Simulation summary

InGaP2N4O2 [P1] | revPBE (remark: doubtful) | harmonic mean of the directional hole effective masses: 2.058 m₀
Co3O4 [Fd-3m], neutral B interstitial, 28-atom cell | DFT-PBE | total spin magnetic moment of the cell: 5.04 μB | largest local magnetic moment (spin contribution): 2.243 μB
(10-10)-oriented NbReSi surface [P-62m], film thickness 17.8 Å | DFT-PBE | DOS near EF (about ±0.2 eV): 0.570 states/eV per atom
Ta2NbC3 [Immm] | DFT-PBE | formation energy from the elements: -0.65 eV/atom
(11-20)-oriented GeS surface [R3m], film thickness 5.6 Å | BLYP | CBM depth below vacuum: 3.76 eV; vs measured: GeS (Pnma): electron affinity = 4.11 eV (photoemission ionisation energy minus band gap)
(0001)-oriented β-Sn3N4 surface, film thickness 6.9 Å | DFT-PBE | ionisation energy: 5.80 eV; vs measured: Sn3N4 (Fd-3m): ionisation energy = 5.9 eV (film)
(11-20)-oriented AlCu surface [R-3m], film thickness 8.2 Å | DFT (LDA) | vacuum work function: 4.61 eV
LiMnAsO4 [I-4] | DFT-PBE | lattice parameter a: 4.979 angstrom | unit-cell edge length c: 7.952 angstrom | crystallographic density Dx: 3.383 g/cm³ | mean NN distance: 1.819 angstrom | closest atom–atom distance: 1.727 angstrom
PbSrHfTiO6 [Pmm2], Zr_{Hf}, on 1 of 4 sublattice sites | DFT (r2SCAN) | theoretical maximum gap around the Fermi energy: 2.812 eV | theoretical occupied-unoccupied gap: 2.812 eV
Rb4TiSe4 [P-43m], Rb_{i}^0, 36-site supercell | DFT-PBEsol | max. displacement of host atoms: 0.547 angstrom
(001)-oriented Te surface [Pm-3m], film thickness 16.0 Å | PET-OMat-S (machine-learned potential) | surface formation energy: 0.11 J m⁻²
(11-20)-oriented CdMnS2 surface [R3m], film thickness 4.1 Å | hybrid DFT (HSE06) (remark: not the ground state) | CBM depth below vacuum: 3.46 eV
(010)-oriented ordered Cs0.2K0.8 surface [C2/m], film thickness 14.7 Å | DFT (r2SCAN) (remark: doubtful) | N(EF): 0.779 states/eV per atom
ordered WS0.5SeTe0.5 [Cm], ultrathin sheet, 1 monolayer | rev-vdW-DF2 (remark: doubtful) | ionisation energy: 4.97 eV
ordered In0.4Ga0.2Al0.4As0.2Sb0.8 [C2] | DFT (r2SCAN) | crystallographic density Dx: 5.051 g/cm³ | mean NN distance: 2.654 angstrom | lattice parameter a: 6.227 angstrom | lattice parameter b: 30.99 angstrom | unit-cell edge length c: 6.236 angstrom | β angle of the conventional unit cell: 90.14 degrees
ordered LuTa0.5Nb0.5O4 [P2] | DFT (r2SCAN) | harmonic mean of the directional hole effective masses: 1.776 m₀ | mixing energy relative to LuTaO4 and LuNbO4 in the P2/c structure: 0.604 meV/atom